crystal  space group  system  experimental value  method  remark  result
L12 Pt3Ni  Pm-3m  -  -  DFT (PBEsol)  -  density of states within about 0.4 eV of the Fermi energy 1.467 states/eV per atom; spin polarization near E_F -26.18 %; frequency of the highest optical mode at Γ in the computed cell 234.6 1/cm; largest local spin magnetic moment μ_spin 0.629 μB
Ta6O  C2/m  +1.2% biaxial strain in the (001) plane  -  HSE06 hybrid DFT  -  density of states within about 0.2 eV of the Fermi energy 0.403 states/eV per atom; strain energy per atom 4.732 meV per atom; average in-plane stress (tensile positive) 3.890 GPa
tetragonal ScAl2N3  I-4m2  -  -  DFT (PBEsol)  -  C33 244.5 GPa; C44 78.87 GPa; Hill-averaged Poisson ratio 0.328; longitudinal wave speed c_L in a polycrystal 9.021 km s⁻¹; polycrystalline shear wave velocity 4.562 km s⁻¹; θ_D from the mean sound velocity 671.4 K
tetragonal MnFe2Co3  P4/mmm  -  -  LDA (VWN)  -  density of states within about 0.2 eV of the Fermi energy 0.692 states/eV per atom; spin polarization near E_F 6.18 %; largest local spin magnetic moment μ_spin 2.841 μB
hexagonal AlCu  P6/mmm  under uniaxial strain of +2.4% in the [1-100] direction  unstrained AlCu (C2/m): band gap 0 eV (metallic, no gap)  TM  -  calculated electronic band gap 0.00 eV
orthorhombic VPd2Zn  Fmmm  -  -  DFT-LDA  -  density of states within about 0.4 eV of the Fermi energy 0.893 states/eV per atom; largest local spin magnetic moment μ_spin 1.467 μB
rhombohedral TaS2H  R3m  -  -  MACE-MPA-0+D3(BJ) (machine-learned potential)  -  C44 8.03 GPa; Hill-averaged Poisson ratio 0.248
tetragonal TaRhNi2  P4/mmm  -  -  DFT (PBEsol)  -  min. optical phonon freq. at Γ (imag. as negative) 127.9 1/cm; ρ_ab (phonon-limited, 300 K) 9.793 micro-ohm cm; phonon-induced electrical resistivity in the c direction at 300 K 10.81 micro-ohm cm; electron-phonon coupling constant λ 0.073; electron MFP at 300 K 49.51 nm
tetragonal Ti2Ru3Al  P4/mmm  +3.6% equibiaxial strain in (001)  -  MS-B86bl  -  mean atomic volume 14.8 Å³/atom
monoclinic InAl3Bi4  Cm  -  -  r2SCAN meta-GGA  -  min. optical phonon freq. at Γ (imag. as negative) 28.31 1/cm
rhombohedral Zn2HfSnO6  R3  -  -  DFT (PBEsol)  -  incompressibility 166 GPa
Hf2TiSe3Te3  P3m1  at 0.5 GPa  -  r2SCAN+D3(BJ)  -  density of states within about 0.2 eV of the Fermi energy 0.229 states/eV per atom
tetragonal AgMnSe2  I-42d  -  -  DFT-LDA  not the ground state  formation energy from the elements -0.06 eV/atom
trigonal TaCrC  P3m1  -  -  MACE-MPA-0 (machine-learned potential)  -  incompressibility 222 GPa
cubic CaLiScIn  F-43m  -  -  optB88-vdW  -  mean atomic volume 24.5 Å³/atom
trigonal Hf2TiTe6  P-3m1  -  -  optB88-vdW  doubtful: it includes the strain energy of another functional's geometry  formation energy from the elements -0.79 eV/atom
triclinic Y2In2Se3S3  P1  -  -  DFT (PBEsol)  -  mean atomic volume 25.2 Å³/atom
L12 Ni3Sn  Pm-3m  +0.8% uniaxial strain along [001]  unstrained Ni3Sn (Pm-3m): volume 13.03 Å³/atom (diffraction)  DFT (PBEsol)  -  mean atomic volume 12.5 Å³/atom
tetragonal VNi2Ga  P4/mmm  -  -  DFT (PBEsol)  -  resistivity ρ at 300 K 20.0 micro-ohm cm
monoclinic Co2Fe  C2/c  under uniaxial strain of +1.2% in the [010] direction  -  vdW-DF2  -  calculated electronic band gap 0.00 eV
rhombohedral CdZn2In2O6  R3m  -  -  AM05+U  -  directionally averaged hole effective mass (harmonic mean) 1.011 m₀
cubic BaNbO3  -  -  volume 13.18 Å³/atom (diffraction)  AM05  -  mean atomic volume 13.7 Å³/atom
rhombohedral InCrO2  R-3m  -  -  DFT (PBEsol)  -  incompressibility 135 GPa
monoclinic Y2InCu3O6  C2/m  at a pressure of 12 GPa  -  HSE06 hybrid DFT  -  calculated minimum direct energy gap 3.518 eV
orthorhombic WMoPtNi  Pmmm  -  -  HSEsol  -  mean atomic volume 13.7 Å³/atom
tetragonal Sc2Te  P4/nmm  -  -  AM05  -  formation energy from the elements -0.75 eV/atom
trigonal ZrSn2S4Se2  P3m1  at a pressure of 4 GPa  -  r2SCAN+D3(BJ)  -  min. optical phonon freq. at Γ (imag. as negative) 33.26 1/cm
monoclinic BaCO3  P21/m  at 8 GPa  -  DFT (PBEsol)  -  calculated electronic band gap 4.63 eV
orthorhombic V5Ru  Cmmm  -0.75% equibiaxial strain in (100)  -  PET-OMAD-S (machine-learned potential)  without LO-TO splitting  maximum zone-center phonon frequency (no LO-TO splitting) 309 1/cm
tetragonal Pb2C  I-4m2  -  -  MACE-MPA-0 (machine-learned potential)  without LO-TO splitting  maximum zone-center phonon frequency (no LO-TO splitting) 401 1/cm
orthorhombic BeZnTe2  Pmc2_1  -  -  HSE06 hybrid DFT  -  calculated minimum direct energy gap 2.757 eV; directionally averaged hole effective mass (harmonic mean) 0.344 m₀
orthorhombic TaZrC2  Pmmn  -  -  DFT-LDA  -  density of states within about 0.2 eV of the Fermi energy 0.285 states/eV per atom